Calculated properties

zirconium palladium silicide ZrPdSi (space group Pnma, no. 62), Sc_Zr, 1 out of 8
functional: r²SCAN
a: 6.632 Å
lattice parameter b: 3.900 Å
unit-cell edge length c: 7.614 Å
⟨d⟩ from the doped site to its 15 NNs: 3.064 Å
relative variation of the volume per atom: -0.012 %

lanthanum tin bromide La5Sn3Br (space group P6_3/mcm, no. 193)
functional: HSEsol
average DOS within approximately ±0.4 eV of the Fermi level: 0.661 states/eV per atom

Ba-Sr-Mg-In compound BaSrMg2In6 (space group C222, no. 21)
functional: r²SCAN+D3(BJ)
heat of formation: -0.47 eV/atom

lanthanum iron germanide LaFeGe3 (space group I4mm, no. 107), (100) surface plane, 8.6 Å thin film
functional: GGA-PBEsol
work function Φ: 3.96 eV

Ti-Ir-Al compound Ti6Ir7Al16 (space group Fm-3m, no. 225), Cd_Al (13-fold site), 1 out of 16
functional: r²SCAN+D3(BJ)-ATM+SOC
remark: doubtful
average DOS within approximately ±0.4 eV of the Fermi level: 0.532 states/eV per atom

barium selenide Ba2Se3 (space group P-1, no. 2), (010) surface plane, 19.6 Å thin film
functional: GGA-PBEsol
EA: 2.07 eV

Ag-Cu-In compound Ag2CuIn4 (space group C2/m, no. 12), (110) surface plane, 4.1 Å thin film
functional: BEEF-vdW
work function Φ: 4.19 eV

lanthanum cobalt aluminum oxide La2CoAlO6 (space group R-3, no. 148), (11-20) surface plane, 8.0 Å thin film
functional: HSE
VBM depth below vacuum: 6.83 eV

K2SrZn2S4 (space group C2/m)
functional: GGA-PBEsol
bulk modulus: 25 GPa

Ca-Pd-Cu-Al compound Ca2PdCuAl4 (space group Amm2, no. 38), (010) surface plane, 6.2 Å thin film
functional: HISS
calculated VBM–CBM gap: 0.00 eV

Zr-Pd-Zn compound ZrPd2Zn2 (space group P4/mbm, no. 127), (101) surface plane, 10.6 Å thin film
functional: HSE
average DOS within approximately ±0.2 eV of the Fermi level: 0.411 states/eV per atom

Fe-Pt-Pd compound Fe3PtPd2 (space group Pmmm, no. 47)
functional: EAM (force field)
bulk modulus: 182 GPa

Sr-Ag-Zn compound Sr5AgZn4 (space group P4/mmm, no. 123), (110) surface plane, 10.7 Å thin film
functional: r²SCAN
mean nearest-neighbour distance: 3.187 Å
vertical distance between the film's topmost and bottommost nuclei: 8.467 Å
shortest interatomic distance: 3.141 Å

strontium ruthenium hydride Sr2RuH6 (space group Fm-3m, no. 225)
functional: LDA
average volume per atom: 11.5 Å³/atom
expt.: volume = 12.19 Å³/atom (diffraction)

tantalum sulfide Ta5S8 (space group C2/m, no. 12)
functional: rev-vdW-DF2
average DOS within approximately ±0.4 eV of the Fermi level: 0.357 states/eV per atom

Co3PtPd2 (space group C2/m), (100) surface, 10.9 Å film
functional: r²SCAN
work function Φ: 4.58 eV